Calculated properties

Compound, Symmetry, Case, Functional, Remark, Result, experiment
CuCrO2, R-3m, (01-12) surface, RPBE, -, adsorption energy of OH by RPBE 0.18 eV, -
LaBi₇Fe₆(BO₃)₁₄, R3̄, -, DFT-HSE06, -, calculated band gap 3.25 eV, -
Cd7Te6S, R3m, -, DD-r²SCANH with spin-orbit coupling, -, excess of the least direct gap over the band gap by DD-r2SCANH 0.00 eV, -
Ta₆Au₃N₂, P6₃/mcm, -, DFT-r2SCAN, -, density 16.70 g/cm³; energy above competing phases 118 meV/atom; cohesive energy 6.64 eV/atom; states at Fermi level 0.36 per eV per atom, -
RbSb, P2₁/c, -, DD-RSH-CAM with spin-orbit coupling, -, calculated band gap 1.43 eV, RbSb (phase not stated): band gap 0.88 eV
PbZn₃₁Te₃₂, P4̄3m, -, DFT-HSE06, -, calculated band gap with spin-orbit coupling 1.54 eV, -
Tl2O3, Ia-3, no spin, DFT-HSE06, -, calculated least direct gap 0.29 eV; density 10.36 g/cm³, "Tl2O3 (Ia-3): optical gap 1.6 eV; Tl2O3 (avicennite, Ia-3): density 10.353 g/cm³ (X-ray density from cell volume, diffraction)"
ordered K₀.₅Na₀.₅TlTe₂, P4/mcc, -, DFT-HSE06, -, calculated band gap 0.29 eV, -
LiAlSiTe4, I-4, -, r²SCAN+rVV10, -, shear modulus 15 GPa; Young's modulus 38 GPa, -
Cd3I5, C2/m, "temperature: 300, carriers: holes, doping: 19", DFT-r2SCAN, -, "ratio of the best axis's peak power factor with holes at 300 K by AMSET to the worst axis's at that doping 21.3; peak figure of merit with holes at 300 K for an assumed lattice 0.03; holes' deformation potential 1.8 eV; electronic permittivity, as AMSET was given it 4.8", -
Hf₂ZrC₂N, P6₃/mmc, -, DFT-r2SCAN, -, volume 12.4 Å³ per atom, -
Ba8Al10O5(BO3)12, P-1, -, DFT-r2SCAN, -, shear modulus 37 GPa; Young's modulus 95 GPa, -
ordered Ga₀.₅Al₁.₅O₃, P2₁, fluorine interstitial (Fᵢ), "r²SCAN, against HSE06's band edges", -, "defect's donor level, below the conduction-band bottom 3.33 eV; defect's acceptor level, above the valence-band top 3.01 eV; defect's deepest level, from the nearer band edge 3.01 eV", -
CoMn₂AuO₆, C2/m, -, r²SCAN+U, -, density 6.04 g/cm³; energy above competing phases 80 meV/atom, -
InAs₃O₉ (102̄), P1̄, -, DFT-r2SCAN, -, surface energy 0.52 J/m², -
BiCuW₂O₈, P2/c, -, DFT-HSE06, -, calculated least direct gap 2.39 eV; density 8.15 g/cm³, "BiCuW2O8 (triclinic, P-1): smallest direct gap 1.97 eV (powder, steady-state photoluminescence)"
K2SnCl4, Cc, -, r²SCAN+rVV10, -, net magnetic moment 0.00 μB per atom, -
CaCrO₄, I4₁/amd, -, r²SCAN+rVV10, -, density 3.22 g/cm³; energy above competing phases -167 meV/atom; cohesive energy 5.46 eV/atom, density 3.12 g/cm³
Th₂GeAs, R3̄m, -, DFT-r2SCAN, -, formation energy -1.28 eV per atom, -
LaDyAl2O6, R32, (01-18) surface, DFT-r2SCAN, -, surface energy 1.62 J/m², -
Th₅Pd₂Au, I4/mcm, -, DFT-r2SCAN, -, net magnetic moment 0.00 μB per atom, -
NaPdIn₂, Fm3̄m, -, DFT-r2SCAN, -, formation energy -0.33 eV per atom, -
β-MnSe, -, -, r²SCAN+rVV10, -, shear modulus 14 GPa; Young's modulus 39 GPa, -
PrScO3, Pnma, -, DFT-r2SCAN, -, electronic permittivity by r2SCAN 4.56, -
Hg2ZnTe3, Cc, -, DFT-HSE06, -, calculated band gap 0.66 eV, -
B2 TiTc (111), -, -, DFT-r2SCAN, -, work function 3.93 eV, -
Ta₅W₂C₅, P4/nmm, -, DFT-r2SCAN, -, net magnetic moment 0.00 μB per atom, -
Pr₇BiO₈I₈, P4mm, -, DFT-HSE06, 4f levels left out, calculated band gap 4.20 eV, -
TlYZnS₃, Cmcm, -, r²SCAN+rVV10, -, shear modulus 16 GPa; Young's modulus 43 GPa, -
BaTh₂N₃, C2/m, -, DFT-r2SCAN, -, bulk modulus 124 GPa, -
Li₁₄Ir₅B₁₀C₁₀ (0001), R3̄m, -, r²SCAN+D4, -, work function 6.27 eV, -
MoN, Cmce, -, DFT-r2SCAN, -, net magnetic moment 0.00 μB per atom, -